Simulation summary

formula	symmetry	case	expt.	functional	remark	result
cubic AlAuCu2	Fm-3m	at p = 2.5 GPa	-	GGA-PBEsol	-	theoretical band gap 0.00 eV
orthorhombic ZnHgCdSe3	Imm2	uniaxially strained by -0.75% along [100]	-	GGA-PBE	-	energy relative to the unstrained cell 0.402 meV/atom; uniaxial stress, positive in tension -0.336 GPa
trigonal Pb3SSeTe	P3m1	-	-	LDA	doubtful: the gap is so narrow that the bands may be inverted	mean electron mass 0.10 m_e
orthorhombic Mn2GeO5	Cmc21	-	-	PBE+U	-	largest spin moment on one atom 4.000 μB
triclinic SbPF10	P-1	-	-	r2SCAN+D3(BJ)	doubtful: it includes the strain energy of another functional's geometry	energy of formation -2.52 eV/atom
wurtzite CdS	-	-	volume 25.12 Å³/atom (diffraction)	GGA-PBEsol	-	volume 24.7 Å³/atom
TaNbP2	P3m1	-	-	GGA-PBE	-	volume 19.6 Å³/atom
Hf2Ti3N5	C2/m	-1% biaxial strain in the (001) plane	-	r²SCAN	-	density of states within about 0.2 eV of the Fermi level 0.395 states/eV per atom; energy relative to the unstrained cell 3.955 meV/atom; mean in-plane stress, positive in tension -5.852 GPa
cubic Ga3Y	Pm-3m	-	-	MACE-MPA-0 (machine-learned potential)	-	energy of formation -0.55 eV/atom
hexagonal Ga2TeSe	P-6m2	-	-	PBE+D3(BJ)	without LO-TO splitting	top optical phonon 293 cm-1
monoclinic Pt3Hf5Si8	Pm	-	-	GGA-PBEsol	-	energy of formation -0.70 eV/atom
tetrataenite (NiFe)	-	uniaxially strained by -1% along [110]	unstrained Fe0.5Ni0.5 (alloy, Fm-3m): ordered moment 2.6 μB (for Fe, neutron diffraction and magnetometry)	r²SCAN	-	density of states within about 0.2 eV of the Fermi level 0.593 states/eV per atom; mean Fermi velocity 5.259 10⁵ m/s; spin polarisation near the Fermi level -55.09 %; largest spin moment on one atom 2.942 μB; energy relative to the unstrained cell 0.180 meV/atom; uniaxial stress, positive in tension -0.753 GPa
BaSrTi2O6	Fm-3m	-4.5% biaxial strain in the (001) plane	-	GGA-PBE	-	energy relative to the unstrained cell 61.84 meV/atom; mean in-plane stress, positive in tension -18.96 GPa
rhombohedral Sc5Y2N7	R-3m	(0001) in-plane biaxial strain of -1.5%	-	GGA-PBEsol	-	theoretical band gap 0.00 eV
trigonal GaAlCu2O4	P-3m1	-	-	PBE+U	-	bulk modulus 153 GPa
orthorhombic GeSi3O8	Immm	(001) in-plane biaxial strain of +2.25%	-	RPBE+D3	-	volume 8.8 Å³/atom
tetragonal CdMgTe2	P-4m2	uniaxially strained by -2.4% along [001]	-	SevenNet-l3i5 (machine-learned potential)	-	energy relative to the unstrained cell 1.210 meV/atom; uniaxial stress, positive in tension -0.440 GPa
GeSb2Se4	-	ultrathin sheet, uniaxially strained in-plane by -2%, normal to a shortest lattice vector	-	rev-vdW-DF2	-	mean distance to the nearest neighbour 2.765 Å; height between the outermost atoms 10.60 Å; shortest distance from Se to its first shell of neighbours 2.609 Å; longest distance from Se to its first shell of neighbours 2.996 Å; transverse strain in the plane 0.626 %
trigonal Mo2SSe3	P-3m1	-	-	PBE+D3(BJ)	-	theoretical band gap 0.48 eV
orthorhombic Mg6SeTe5	Cmmm	(001) in-plane biaxial strain of +1.6%	-	MACE-MPA-0 (machine-learned potential)	-	lowest optical phonon at the zone centre (negative if imaginary) -104.4 cm⁻¹
tetragonal TiHfO4	P-4m2	-	TiHfO4 (orthorhombic alpha-PbO2 type, disordered, Pbcn): formation enthalpy -2034 kJ/mol (powder, 298 K, oxide-melt solution calorimetry with tabulated oxide enthalpies)	GGA-PBE	doubtful: it includes the strain energy of another functional's geometry	energy of formation -3.17 eV/atom
rhombohedral Sc3YO6	R3	uniaxially strained by +1.6% along [0001]	-	GGA-PBEsol	-	theoretical smallest direct gap 4.289 eV
trigonal Sn2SrSi2	P-3m1	-	-	PET-OMAD-S (machine-learned potential)	-	volume 25.6 Å³/atom
SnO	-	ultrathin sheet	-	GGA-PBE	-	lowest optical phonon at the zone centre (negative if imaginary) 100.5 cm⁻¹
hexagonal Ni2Ge	P63/mmc	(0001) in-plane biaxial strain of -1%	-	GGA-PBE	-	strain normal to the (0001) plane 0.752 %
monoclinic W3Nb3C5	Cm	uniaxially strained by +0.8% along [100]	-	GGA-PBE	-	density of states within about 0.4 eV of the Fermi level 0.416 states/eV per atom; energy relative to the unstrained cell 0.707 meV/atom; uniaxial stress, positive in tension 2.688 GPa
SnBiSbTe4	-	sheet, +2% uniaxial strain in its plane, at right angles to a shortest lattice vector	-	GGA-PBE	-	hole mass (harmonic mean over directions) 0.382 m_e; energy relative to the unstrained cell 2.070 meV/atom; uniaxial stress, positive in tension 1.377 N/m
monoclinic SnGeScSb3Te8	Pm	-	-	PET-OMat-S (machine-learned potential)	without LO-TO splitting	top optical phonon 211 cm-1
orthorhombic AlB2P3	Amm2	-	-	r²SCAN	-	theoretical smallest direct gap 1.175 eV
In3GaSe4	P3m1	+3.6% shear strain between [1-100] and [0001]	-	HSE06@PBE	-	theoretical band gap 0.94 eV
rhombohedral NiCo3Ge4	R3	(0001) in-plane biaxial strain of +1.6%	-	GGA-PBEsol	doubtful: the k-mesh, or the interpolation on it, may be too coarse	density of states within about 0.2 eV of the Fermi level 0.444 states/eV per atom
gamma′-Co3Ti	-	-	a = 3.571 Å (diffraction)	GGA-PBEsol	-	density 8.381 g/cm³; mean distance to the nearest neighbour 2.506 Å; lattice constant a 3.544 Å; mean distance from the Ti site to its 12 nearest neighbours 2.506 Å